Computed values

formula & symmetry & case & functional & remark & result & lab value \\
\hline
C$_{12}$H$_{16}$NiO$_2$S$_8$ & P-1 & P = 4 GPa & r²SCAN+D3(BJ) & - & volume 10.1 A^3/atom & C12H16NiO2S8 (P-1) at ambient pressure: volume = 12.35 Å³/atom (150 K, diffraction) \\
BaYMn$_4$P$_4$ & P4/mmm & P = 3 GPa & LDA & - & N(E) within ~0.2 eV of E$_F$ 0.584 states/eV per atom; spin polarization P close to the Fermi level -27.22 %; maximum local spin moment 1.576 Bohr magnetons & - \\
LiAg$_2$MoO$_3$F$_3$ & R3 & - & r2SCAN & - & formation energy -1.98 eV per atom & - \\
Cu$_2$GaInO$_4$ & P-3m1 & - & PBEsol & doubtful & mean high-frequency relative permittivity 5.723; polarization-averaged long-wavelength refractive index 2.392 & - \\
Mn2Fe3Pt2Ni3 & P4/mmm & - & r2SCAN & doubtful & elastic stiffness c13 150.9 GPa; elastic stiffness c33 257.1 GPa; elastic stiffness c44 95.36 GPa; maximum local spin moment 3.920 Bohr magnetons; ν$_{VRH}$ 0.312; speed of sound (longitudinal, polycrystalline) 5.008 km s⁻¹ & - \\
Sr$_3$Ge$_2$O$_7$ & I4/mmm & - & r2SCAN & - & mass density 5.897 g/cc; average nearest-neighbour interatomic distance 2.071 Å; unit cell dimension a 3.829 Å; length of lattice vector c 19.98 Å; mean distance d$_{avg}$ of the 6 nearest atoms from the Ge site 1.911 Å & - \\
NbW$_8$ & I4/mmm & - & r2SCAN & - & volume 16.2 A^3/atom & - \\
AlTa$_3$C$_4$ & C2/m & - & MACE-MPA-0 (machine-learned potential) & - & formation energy -0.38 eV per atom & - \\
RuPd$_5$ & C2/m & - & HSE06 & doubtful: it includes the strain energy of another functional's geometry & formation energy 0.11 eV per atom & - \\
Cu$_4$Rh & I4/m & - & PBEsol & - & volume 11.9 A^3/atom & - \\
TlCdCrI$_6$ & P312 & - & SevenNet-0 (machine-learned potential) & - & min. optical phonon freq. at Γ (imag. as negative) 20.82 1/cm & - \\
HfZr$_2$Pt$_4$As$_4$ & I-42m & - & PBEsol & doubtful: the gap is so narrow that the bands may be inverted & m$_h$* (harmonic average over directions) 0.216 mₑ & - \\